First-principles data

Q: What does r2SCAN with the gap of HSE06, with independent particles give for SrRuO4 (I41/a)?
A: The extinction coefficient k of the film at 248 nm is 0.99 and the n (film, λ = 248 nm) is 2.16.

Task: estimate the derived from HSE06, and from the Bethe-Salpeter equation (on r2SCAN's bands, from G0W0's gap), with any spin-orbit correction result for Ba2Zn3F10 (C2/m).
Answer: excitation energy of the lowest optically active exciton, including any spin-orbit correction 8.71 eV

Task: estimate the r2SCAN+rVV10 result for lead formate (P212121).
Answer: volume 11.4 Å3/atom
As measured, it has a volume of 11.78 Å³/atom (297 K, diffraction).

Q: What does r2SCAN give for BaMn2Sb2 (I4/mmm)?
A: The largest atom-resolved magnetic moment is 4.15 Bohr magnetons, the μ_0M_s is 0.00 T and the E(lowest non-FM order) − E(FM) is -307 meV per magnetic atom.
When BaMn2Sb2 (I4/mmm) is measured, the ordered moment is 3.83 μB (tetragonal ThCr2Si2-type, single crystal, for Mn, 6 K, single-crystal neutron diffraction).

Q: What does r2SCAN give for Zr5TaN6 (C2/m)?
A: The electrical resistivity at 300 K is 27.6 μΩ·cm.

Task: estimate the r2SCAN+rVV10 result for Rb2HgSnS4 (C2).
Answer: formation enthalpy -0.90 eV atom⁻¹

Task: estimate the r2SCAN result for the (01-12) surface of Nb2C (P-3m1).
Answer: surface energy γ 2.70 J m⁻²

Q: What does HSE06 give for tristrontium aluminate (C2/c)?
A: The net magnetic moment μ is 0.00 Bohr magnetons per atom.

Q: What does AMSET (on r2SCAN's bands) give for Tl2Sn2S5 (C2/c)?
A: The μ_n (photodiode) is 9.8 cm²/Vs and the μ_h (photodiode) is 7.9 cm²/Vs.

Q: What does Eliashberg theory (on r2SCAN's linear response, with PBEsol's spin-orbit correction) give for Mg2HfZr2 (I4/mmm)?
A: The Sommerfeld coefficient γ (r2SCAN, SOC-corrected where applicable) is 9.95 mJ/(mol K²), the superconducting transition temperature from anisotropic Eliashberg theory in r2SCAN, including any correction for spin-orbit coupling is 0.1 K, the electron-phonon interaction constant λ is 0.35, the T_c (isotropic Migdal–Eliashberg) is 0.0 K, the λ × mean-squared phonon energy from r2SCAN (SOC correction included, if any) is 96 meV² and the Allen-Dynes logarithmic average frequency ω_ln (r2SCAN, any SOC correction included) is 14.0 meV.

Task: estimate the r2SCAN result for SrZrTeO6 (P312).
Answer: largest principal value of the r2SCAN BTE lattice thermal conductivity tensor at 300 K 6.05 W/mK

Task: estimate the r2SCAN+rVV10 result for KIn2Se2 (R-3m) (no spin).
Answer: volume 27.6 Å3/atom

Task: estimate the r2SCAN result for HgBeSe2 (I-42d).
Answer: lattice contribution to the thermal conductivity along a at 300 K (Boltzmann transport, r2SCAN functional) 1.52 W/mK, lattice thermal conductivity along the b axis at 300 K (BTE, r2SCAN) 1.52 W/mK, lattice thermal conductivity along the c axis at 300 K (BTE, r2SCAN) 1.39 W/mK, κ-weighted median phonon MFP (r2SCAN, BTE, 300 K) 57.9 nm, isotropic average of the lattice thermal conductivity tensor at 300 K without isotopic disorder (phonon Boltzmann equation, r2SCAN meta-GGA) 1.48 W/mK and r2SCAN BTE 4ph share of heat-carrying phonon scattering at T = 300 K 25.9 %

Q: What does r2SCAN give for the (001) Ag2HgSnTe4 surface (I-42m)?
A: The surface energy γ is 0.20 J m⁻².

Q: What does the Bethe-Salpeter equation (on r2SCAN's bands) give for Y6TeO12 (R-3)?
A: The S_1 exciton binding energy (BSE) is 0.630 eV, the exciton singlet–triplet splitting is 272.0 meV, the E(first non-dark singlet) − E(S_1) is 103 meV and the energy of the first bright exciton relative to the lowest singlet exciton is 113 meV.

Q: What does r2SCAN give for Ti5CN4 (R-3m)?
A: The E_p,mid/E_p,max of the three principal plasma energies is 1, the solar absorption efficiency of a flat surface is 34 %, the luminous transmittance in daylight (10 nm film) is 66 %, the localized surface plasmon resonance quality factor −ε_1/ε_2 at 800 nm is 4.04, the 800 nm reflectivity is 89 % and the difference in reflectivity between polarization directions at a wavelength of 800 nm is 1 points.

Task: estimate the r2SCAN+rVV10 result for CaMg2P2 (P-3m1).
Answer: maximum acousto-optic figure of merit M_2 for longitudinal waves 1.28 10⁻¹⁵ s³/kg, Brillouin figure (n⁷p²/ρv)_max 157 10⁻⁹ m² s/kg, pressure coefficient of the mean refractive index 2.42 10⁻³ per GPa and maximum stress-optic coefficient 8.77 per TPa

Task: estimate the r2SCAN result for ZrSnO3 (R-3).
Answer: mass density 4.70 g/cm3, formation energy ΔE_cp relative to the most competing phases 136 meV/atom and atomisation energy per atom 6.16 eV atom⁻¹

Q: What does r2SCAN give for pyrochlore gadolinium stannate?
A: The K_0 is 185 GPa.
When it is measured, the bulk modulus is 193 GPa (polycrystal, ultrasonic resonance).

Q: What does r2SCAN give for MgRu4Si3 (P4/mmm)?
A: The TDDFT absorption depth at 30.4 nm is 26.4 nm, the TDDFT absorption depth at 58.4 nm is 7.2 nm, the 30.4 nm reflectivity calculated with time-dependent DFT is 0.76 %, the 58.4 nm reflectivity calculated with time-dependent DFT is 26.4 % and the optical penetration depth at 30.4 nm divided by that at 58.4 nm is 3.7.

Task: estimate the perturbation theory for the dielectric response (r2SCAN) result for 1T-platinum disulfide.
Answer: high-frequency dielectric constant ε_∞ used in the polaron model 14.92

Task: estimate the strained cells' levels (r2SCAN, without spin-orbit coupling) result for Cs2Te3 (Cmc21).
Answer: deformation potential E_def of the valence band 1.1 eV

Task: estimate the optB86b-vdW result for α-magnesium bismuthide.
Answer: volume 28.0 Å3/atom

Q: What does r2SCAN+U give for CeMn3Cr4O12 (Im-3)?
A: The volume is 10.2 Å3/atom.

Task: estimate the r2SCAN result for Zr6CuBi2 (P-62m).
Answer: photon-energy span of the hyperbolic band 0.00 eV, CIELAB chroma C*_ab 4, perceptual lightness L* 76.3, a* 1, color coordinate b* 4 and minimum plasma frequency over polarization directions 1.70 eV

Task: estimate the G0W0 from r2SCAN result for B20 RuGe (start: r²SCAN).
Answer: minimum direct gap from r²SCAN-based G₀W₀ 0.41 eV and r2SCAN-based G0W0 direct–fundamental gap difference 0.12 eV
In the lab, it shows a band gap of 0.15 eV (B20 cubic, ceramic, electrical resistivity).

Task: estimate the r2SCAN+rVV10 result for indium(I) sulfide (P-3m1).
Answer: formation enthalpy -0.39 eV atom⁻¹

Task: estimate the r2SCAN result for Na2ZrTeO6 (P21/c).
Answer: mass density 5.06 g/cm3, formation energy ΔE_cp relative to the most competing phases -36 meV/atom and atomisation energy per atom 4.96 eV atom⁻¹

Task: estimate the Boltzmann transport with scattering in proportion to the density of states (r2SCAN's bands fitted to HSE06's, with spin-orbit coupling) result for Bi4SnTe7 (P-3m1) (temperature: 600, bands: hse06, doping: 20).
Answer: Seebeck coefficient α with DOS-proportional scattering at an n-type carrier density of 10²⁰ cm⁻³ and 600 K -102 uV/K and S (p = 10²⁰ cm⁻³, T = 600 K, τ⁻¹ ∝ DOS) 56 uV/K

Q: What does r2SCAN+rVV10 give for CsTlO2 (R-3m)?
A: The K_0 is 85 GPa.

Q: What does AMSET without the carriers' screening of phonons (r2SCAN's bands fitted to HSE06's, with spin-orbit coupling) give for imiterite (Ag2HgS2) (P21/c)?
A: The ratio of POP to total scattering rate for electrons in the pristine crystal at T = 600 K is 97 %, the n-type power factor anisotropy at 600 K (AMSET, best-axis peak over worst-axis value at the same doping) is 1.8, the n-type PF_max at 600 K (AMSET, best axis) is 5.7 μW/(cm K²), the electrical conductivity σ calculated with AMSET for 10¹⁹ cm⁻³ electron doping at 600 K is 95 S/cm and the μ_n from AMSET at 600 K and 10¹⁹ electrons/cm³ is 59 cm²/Vs.

Task: estimate the r2SCAN result for AcB6 (Pm-3m).
Answer: volume 10.6 Å3/atom